compound  symmetry  case  experiment  functional  volume [Å³ per atom]
B3N2Sb  I-4m2  -  -  PBEsol  9.7
rock-salt CsF  -  -3% biaxial strain parallel to (001)  unstrained CsF (Fm-3m): volume = 27.11 Å³/atom (diffraction)  PET-OMAD-S (machine-learned potential)  25.2
hexagonal close-packed Ru  -  under an applied pressure of 1.5 GPa  Ru (P63/mmc) at ambient pressure: volume = 13.57 Å³/atom (diffraction)  PET-OMAD-S (machine-learned potential)  13.2
trigonal SrGaGeH  No. 156  -  -  PBE  20.0
rhombohedral ordered Mo0.5W0.5C  No. 166  -  -  optB88-vdW  10.5
rock-salt ScP  -  -  volume = 18.74 Å³/atom (diffraction)  PBEsol  18.1
tetragonal GaBP2  No. 115  -0.5% biaxial strain parallel to (001)  -  PBEsol  15.3
rock-salt ScSb  Fm-3m  -  volume = 25.14 Å³/atom (diffraction)  PBEsol  24.5
tetragonal InGa2AlP4  No. 115  -  -  GFN1-xTB (tight binding)  22.9
tetragonal Cd2ZnSe3  No. 119  -  -  PBE  27.5
WNb2  P-3m1  -  -  PBEsol  16.8
tetragonal ordered Ge0.25Si0.75  No. 115  +1.2% biaxial strain parallel to (110)  -  PBEsol  20.9
BN  F-43m  -  volume = 5.91 Å³/atom (diffraction)  PW91  5.9
trigonal GaAl2SbP2  No. 156  -  -  PBE  23.7
hexagonal LaCu2  No. 191  uniaxial strain ∥ [0001]: +2.4%  unstrained LaCu2 (P6/mmm): volume = 20.76 Å³/atom (diffraction)  LDA  19.4
antifluorite Na2Se  Fm-3m  -1% biaxial strain in the (110) plane  unstrained Na2Se (Fm-3m): volume = 26.31 Å³/atom (diffraction)  PBEsol  25.6